GGA-PBEsol predicts that antiperovskite Sr3NSb ((111) in-plane biaxial strain of +0.8%) has a bulk modulus of 48 GPa. GGA-PBEsol predicts that cubic Sr3PbF8 (Pm-3m, cubic) has a longitudinal speed of sound in a polycrystal of 4.690 km/s, a transverse speed of sound in a polycrystal of 2.438 km/s and an elastic Debye temperature of 320.7 K. r²SCAN gives cuprite red copper oxide (8 GPa) a lattice constant a of 4.181 Å, a density of 6.503 g/cm³, a mean distance to the nearest neighbour of 1.810 Å, a shortest distance from O to its first shell of neighbours of 1.810 Å, a longest distance from O to its first shell of neighbours of 1.810 Å and a change in volume of -5.278 %. Experiment gives Cu2O (cuprite, Pn-3m) at ambient pressure a = 4.27 Å and a density of 5.9 g/cm³. GGA-PBEsol gives ZrC (Fm-3m) (on the lattice of TaC) an electron-phonon coupling constant λ of 0.131 and an electrons' mean free path at 300 K of 40.86 nm. GGA-PBEsol gives trigonal GaAlN2 (P3m1, trigonal) (remark: without LO-TO splitting) a top optical phonon of 700 cm-1. LAK gives Mg3BiSb (C2/m) (remark: doubtful: it includes the strain energy of another functional's geometry) an energy of mixing from Mg3Sb2 and Mg3Bi2 in the P-3m1 structure of 5.655 meV/atom. WC predicts that rhombohedral SrHgO2 (R-3m, rhombohedral) has a calculated band gap of 2.25 eV. SevenNet-0 (machine-learned potential) gives trigonal BeZnS2 (P3m1, trigonal) (+1% axial strain in the [0001] direction) an energy relative to the unstrained cell of 0.721 meV/atom and a uniaxial stress, positive in tension of 1.326 GPa. GGA-PBEsol gives rhombohedral InAlN2 (R-3m, rhombohedral) ([1-100]–[0001] shear strain: +1.12%) (remark: doubtful) a hole mass (harmonic mean over directions) of 0.685 m_e. GGA-PBEsol predicts that zinc-blende AlAs (F-43m) has a volume of 23.0 Å³/atom. Measurements on it find a volume of 22.67 Å³/atom (diffraction). GGA-PBEsol predicts that KSnP (P63/mmc) (on the lattice of KZnP) has a density of states within about 0.2 eV of the Fermi level of 0.567 states/eV per atom. optB88-vdW predicts that tetragonal KAuF4 (potassium tetrafluoroaurate(III)) (I4/mcm, tetragonal) (with the lattice vectors of KBrF4) has a calculated band gap of 2.28 eV.